Calculated properties

| Compound | Symmetry | System | Theory | Remark | Result | measured |
|---|---|---|---|---|---|---|
| Hf2CaSrO6 | Imm2 | - | PBE0 | - | average volume per atom 13 Å^3/atom | - |
| WNi2Os | Pmmn | - | r2SCAN | - | average volume per atom 13 Å^3/atom | - |
| CrLi3F6 | R-3 | - | r²SCAN+U | - | average volume per atom 10 Å^3/atom | - |
| LiCdBO3 (lithium cadmium borate) | P-1 | - | PBE | - | average volume per atom 11 Å^3/atom | volume = 10.99 Å³/atom (diffraction) |
| Rb3BP2 | C2/c | - | r²SCAN+rVV10 | - | average volume per atom 32 Å^3/atom | volume = 32.33 Å³/atom (diffraction) |
| Au3Th6La | P63mc | - | r2SCAN | - | average volume per atom 30 Å^3/atom | - |
| Mn2La2SiO7 | P-421m | - | r2SCAN | - | maximum local magnetic moment 3.58 Bohr magnetons; volume magnetization μ_0M 0.00 T; E(lowest non-FM order) − E(FM) -146 meV per magnetic atom | - |
| VTiLuB6 | P-6m2 | - | r2SCAN | - | compression modulus 236 GPa | - |
| IrBaP | P213 | - | PBE | - | enthalpy of formation -1.0 eV atom⁻¹ | - |
| MoVCr2O8 | Cm | - | r²SCANh | - | calculated VBM–CBM gap 1.3 eV | - |
| CsI (cesium iodide) | R-3 | - | PBE | - | calculated VBM–CBM gap 3.9 eV | CsI (phase not stated): band gap = 6.2 eV (Tl-activated, approximate) |
| Ti6Ni16Ge7 | Fm-3m | - | r2SCAN | - | enthalpy of formation -0.5 eV atom⁻¹ | - |
| Rb5S2Cl | P21/c | - | r²SCAN+rVV10 | - | magnetic moment 0.0 μB/atom | - |
| Pb2BiO6P | Cmc21 | - | HSE06 | - | calculated VBM–CBM gap 4.0 eV | - |
| SrGaCl | P-3m1 | - | r²SCAN+rVV10 | - | magnetic moment 0.0 μB/atom | - |
| Tl2AuAs | Cmcm | - | r²SCAN+rVV10 | - | density 10.95 g/cm3; E_hull (compound itself excluded from the hull) 30 meV/atom; cohesive energy 2.93 eV atom⁻¹; electronic density of states at the Fermi level N(E_F) 0.32 per eV per atom | - |
| FeCuKF6 | P21/c | - | a study of an altermagnet's splitting in HSE06 (with r²SCAN's k-mesh correction) | from a coarse k-mesh | average altermagnetic spin splitting (HSE06) 0.007 eV | - |
| Th2HfTe6 | P-31m | - | r²SCAN+rVV10 | - | enthalpy of formation -1.2 eV atom⁻¹ | - |
| CoB2 (cobalt diboride) | P6/mmm | - | PBE | - | density 6.08 g/cm3; cohesive energy 5.83 eV atom⁻¹; electronic density of states at the Fermi level N(E_F) 0.42 per eV per atom | - |
| PbMn4Sb3 | P-6m2 | - | r2SCAN | - | enthalpy of formation -0.1 eV atom⁻¹ | - |
| NiSeS | P2/m | - | r2SCAN | - | magnetic moment 0.0 μB/atom | - |
| HgIBr (mercury(II) bromide iodide) | Cmc21 | - | HSE06 | - | calculated minimum direct band gap 2.94 eV | HgIBr (alloy, Cmc21): band gap = 2.7 eV (approximate absorption edge from UV-vis diffuse reflectance) |
| Bi2Pd3S2 | I213 | - | r²SCAN+rVV10 | - | enthalpy of formation -0.4 eV atom⁻¹ | - |
| HgAgF8 | P-1 | - | PBE | - | average volume per atom 18 Å^3/atom | - |
| Li8Sb2O10 | Pc | - | HSE06 | - | calculated minimum direct band gap 3.75 eV | - |
| YLi3P2 | P-3m1 | - | r2SCAN | - | compression modulus 65 GPa | - |
| NbRbB2O6 | Pmn21 | - | r²SCAN+rVV10 | - | density 3.57 g/cm3; cohesive energy 6.46 eV atom⁻¹ | - |
| cubic perovskite rubidium lead fluoride | Pm-3m | - | r2SCAN | - | compression modulus 45 GPa | - |
| gamma-magnesium orthogermanate | - | - | r²SCAN+rVV10 | - | average volume per atom 10 Å^3/atom | volume = 10.01 Å³/atom (diffraction) |
| PaLaRa2O6 | P21/c | - | r2SCAN | - | density 8.24 g/cm3; E_hull (compound itself excluded from the hull) -81 meV/atom; cohesive energy 6.54 eV atom⁻¹ | - |
| MnTlF4 | C2/c | - | r2SCAN | the magnetic order is undecided | maximum local magnetic moment 3.25 Bohr magnetons; volume magnetization μ_0M 0.51 T; E(lowest non-FM order) − E(FM) 0.0 meV per magnetic atom | MnTlF4 (phase not stated): ordered moment = 3.13 μB (for Mn, 1.34 K, neutron powder diffraction) |
| LiSrCrF6 | P-31c | double counting: following, kelvin: 600 | PBEsol+DMFT at 600 K, paramagnetic | - | maximum persistent local magnetic moment along one axis in the paramagnetic state (DMFT) 2.9 Bohr magnetons; largest instantaneous local magnetic moment along one axis from DMFT 3.01 Bohr magnetons | - |